Computed values

- HfSSe, sheet: PBE z_max − z_min of the atomic positions 3.013 Å, a 3.706 Å, mean bond length between the Hf site and its 6 nearest neighbours 2.618 Å
- BiCuO₂ in #99: PBE N(E) within ~0.2 eV of EF 0.183 states/eV per atom, Fermi velocity averaged over the Fermi surface 5.299 10⁵ m/s
- cubic antiperovskite Na₃OI: PBE+D3 atomic volume 20.5 Å3/atom
- PdBi in #36, (100) biaxial strain, ε = -1.6%: WC N(E) within ~0.4 eV of EF 0.439 states/eV per atom
- TaWSe₄ in #164, same cell size and shape as WTaS₄: rVV10 C33 165.9 GPa, C44 27.55 GPa
- Ga4C in P-43m: r²SCAN a 4.296 Å, D_calc 6.092 g cm⁻³, ⟨dNN⟩ 2.044 Å, shortest Ga–neighbor distance in the first coordination shell 2.044 Å, distance from Ga to its farthest first-shell neighbor 2.044 Å
- Fe₁₇Y₂B₃ in #166: PBE formation enthalpy -0.09 eV/atom
- AlCuCo in #107: LDA Fermi velocity averaged over the Fermi surface 3.961 10⁵ m/s
- SnZn₄GeSi₂N₈ in #1, -1% uniaxial strain parallel to [100]: PBE average electron effective mass 0.22 m_0
- SnCuAg₂ in #31, (001) biaxial strain, ε = -2.4%: PET-MAD-S 1.6 (machine-learned potential) elastic strain energy 5.713 meV atom⁻¹, average in-plane normal stress (+ tensile, − compressive) -2.147 GPa
- CsCl-type cesium auride, uniaxial [001] strain of +2.4%, laterally clamped: PBE calculated minimum direct energy gap 1.804 eV
- W₂V₂CN₃ in #25, biaxially strained by +2% in the (001) plane, cell otherwise fixed: MACE-MPA-0 (machine-learned potential) elastic strain energy 21.02 meV atom⁻¹, average in-plane normal stress (+ tensile, − compressive) 16.76 GPa
- Na₂H₂NCl in #6: PET-OMat-S (machine-learned potential) (remark: without LO-TO splitting) ω_max(Γ) 3252 1/cm
- α-HFeO₂, +1.5% uniaxial strain parallel to [100]: WC maximum site-projected spin moment 3.622 μ_B; vs observed: HFeO2 (Pnma): ordered moment 3.64 μB (for Fe, at 65 K, by neutron diffraction, on a powder)
- HfNi2Si2 in I4/mmm: MACE-MPA-0 (machine-learned potential) atomic volume 13.6 Å3/atom
- AlGaN₂ in #166, (0001) biaxial strain, ε = -2%: LDA elastic strain energy 16.67 meV atom⁻¹, average in-plane normal stress (+ tensile, − compressive) -15.16 GPa
- AlGa₃InN₅ in #8: PBE atomic volume 12.3 Å3/atom
- AgInO in #67: PBE+D3 atomic volume 19.2 Å3/atom
- AlGaZnO₄ in #74: HSE06@PBE calculated band gap 5.02 eV
- Al4Se3S in P3m1, -3% biaxial strain in the (0001) plane: GW (G₀W₀@PBE) calculated band gap 2.28 eV
- PbMn₆GeC₂ in #123: r²SCAN (remark: doubtful: it includes the strain energy of another functional's geometry) formation enthalpy 0.08 eV/atom
- W₂S₃Te in #156, -2.4% uniaxial strain parallel to [1-100]: revPBE calculated minimum direct energy gap 1.251 eV
- AlGa₂InO₆ in #8, (001) biaxial strain, ε = +0.5%: PBE atomic volume 11.7 Å3/atom
- GaBP₂ in #115: WC calculated minimum direct energy gap 0.633 eV